formula	symmetry	case	method	remark	result	measured
KEuPd5Zn5	Cmm2	on the lattice of KEuPd5Cu5	DFT-PBEsol	-	net spin moment 0.6 μB per atom	-
stannite-type Cu2MnSnS4	-	-	DFT-PBE	doubtful: it includes the strain energy of another functional's geometry	E_form -0.4 eV/atom	-
ordered Zr0.5Ti0.5I4	C2	-0.5% biaxial strain in the (100) plane	r2SCAN+D3(BJ)	-	elastic strain energy 0.284 meV atom⁻¹; average in-plane stress (σxx + σyy)/2 (tensile > 0) -0.188 GPa	-
β1-PdZn	-	-	DFT-PBE	-	average DOS within approximately ±0.2 eV of the Fermi level 0.214 states/eV per atom; mean carrier speed at the Fermi energy 11.62 10⁵ m/s	-
Ba2YBiO6	P4/mmm	-	HSEsol	-	calculated direct band gap 1.862 eV	-
cristobalite-type BPO4	-	-	MACE-MPA-0 (machine-learned potential)	-	E_form -2.5 eV/atom	-
CdZnSSe	Pmm2	+1% biaxial strain in the (010) plane	DFT-PBE	doubtful	ε(0) 11	-
Na2MoO4	Fd-3m	-1% uniaxial strain along [001]	LAK	doubtful	harmonic average of the effective mass of holes over crystal directions 7.172 m₀	-
rutile (TiO2)	-	-	DFT-PBEsol	-	calculated density 4.271 g/cm³; mean nearest-neighbor separation 1.944 Å; lattice parameter a 4.594 Å; lattice parameter c 2.943 Å; average of the 6 shortest interatomic distances from the Ti site 1.955 Å	density 4.24 g/cm³ (rutile, specific gravity), a = 4.593 Å (rutile)
rock-salt BaSe	Fm-3m	-	HSE06+D3(BJ)	-	calculated bandgap 2.9 eV	band gap 3.42 eV (NaCl type, single crystal, 2 K, indirect, X conduction band to Gamma valence band)
SnPb2S3	I4/mmm	-0.75% uniaxial strain along [001]	DFT-PBE	doubtful: the gap is so narrow that the bands may be crossed or inverted	calculated bandgap 0.0 eV	-
Pt2Co3AgAl6	P-3m1	-	PET-OMat-S (machine-learned potential)	-	elastic constant C44 39.09 GPa; Voigt-Reuss-Hill Poisson ratio ν_VRH 0.373; polycrystalline longitudinal elastic wave velocity vl 4.944 km s⁻¹; isotropic aggregate VS 2.224 km s⁻¹; θD from elastic constants 313.7 K	-
scheelite-type KRuO4	-	+1.5% biaxial strain in the (110) plane	SevenNet-0 (machine-learned potential)	-	elastic strain energy 0.717 meV atom⁻¹; average in-plane stress (σxx + σyy)/2 (tensile > 0) 0.408 GPa	-
LiI	P63mc	-	HSE06@PBE	-	calculated bandgap 5.4 eV	LiI (P63mc): optical gap 6.12 eV (film, exciton spectrum)
MnCrGa2	Fm-3m	-	MACE-MPA-0 (machine-learned potential)	without LO-TO splitting	highest-frequency Γ mode without LO–TO splitting 182 cm^-1	-
rock-salt TiC	Fm-3m	-	DFT-PBEsol	-	average DOS within approximately ±0.2 eV of the Fermi level 0.151 states/eV per atom; mean carrier speed at the Fermi energy 5.561 10⁵ m/s; VRH Young's modulus 462.3 GPa; elastic constant C11 557.2 GPa; elastic constant C12 121.3 GPa; elastic constant C44 174.7 GPa	Young's modulus 450 GPa (fcc), C11 500 GPa, C12 113 GPa (cubic, single crystal, 298 K), C44 175 GPa (cubic, single crystal, 298 K)
NiIrCl6	C2	-4.5% uniaxial strain along [100]	PBE+D3(BJ)	-	lattice parameter a 5.697 Å; b-axis lattice constant 10.49 Å; lattice parameter c 5.908 Å; calculated density 4.566 g/cm³; mean nearest-neighbor separation 2.314 Å; d_min(Cl–first shell) 2.297 Å	-
LiCuIn2Se4	I-4	-3.6% biaxial strain in the (001) plane	DFT-PBE	-	lowest optical phonon frequency at Γ (imaginary shown as negative) 55.76 cm^-1	-
Sb2Te2ClI	P3m1	-	DFT (LDA)	-	calculated bandgap 0.5 eV	-
MoS2	-	ultrathin sheet	DFT-PBE	-	lattice parameter a 3.185 Å; mean nearest-neighbor separation 2.413 Å; vertical distance between the top and bottom atoms 3.126 Å; d_min(Mo–first shell) 2.413 Å; longest Mo bond length in the first coordination shell 2.413 Å	-
HfW2TiSi4	Pm	-1% biaxial strain in the (001) plane	DFT-PBEsol	-	calculated bandgap 0.0 eV	-
ordered Hf0.6Zr0.4N	R-3m	-0.75% biaxial strain in the (0001) plane	DFT-PBEsol	-	calculated bandgap 0.0 eV	-
PI3	R-3	-0.5% uniaxial strain along [1-100]	DFT-HSE06	-	calculated bandgap 2.7 eV	-
Sr2GaTaO6	I4/m	-3% uniaxial strain along [001]	DFT-PBEsol	-	calculated bandgap 4.1 eV	-